DFT results

Formula; Space group; System; Method; Remark; Result; observed
osbornite (TiN); -; -; PBE; -; atomic volume 9.6 Å³/atom; volume = 9.49 Å³/atom (diffraction)
TiW₃(010) slab; Cmmm, no. 65; thickness t = 6.7 Å; EAM (force field); -; surface energy γ 2.23 J/m2; -
ordered Ga₀.₅Al₀.₅P₀.₇₅As₀.₂₅(010) slab; Cm, no. 8; thickness t = 9.8 Å; HSE06@PBE; -; ionization potential (IP) 5.95 eV; -
WMoCSi; P3m1, no. 156; neutral missing W atom (VW), 36 atoms per supercell, pure elements as reference; PBEsol; -; E_f 3.22 eV; -
Ga4Se3S; P3m1; under +2% of biaxial strain in the (0001) plane; HSE06+D3(BJ); -; "calculated width of the largest electronic gap close to EF 1.310 eV; calculated HOMO-LUMO energy gap ΔEHL 1.310 eV"; -
pyrite-type PtP2; Pa-3; -; PET-OMAD-S (machine-learned potential); -; atomic volume 15.4 Å³/atom; volume = 15.40 Å³/atom (diffraction)
half-Heusler TiPtGe(110) slab; -; thickness t = 4.2 Å; PBEsol; doubtful: the gap is so narrow that the bands may be crossed or inverted; calculated VBM–CBM gap 0.05 eV; -
GaBNSb(11-20) slab; P3m1, no. 156; thickness t = 5.2 Å; vdW-DF-cx; -; D(E) averaged from about 0.2 eV below to about 0.2 eV above EF 0.142 states/eV per atom; -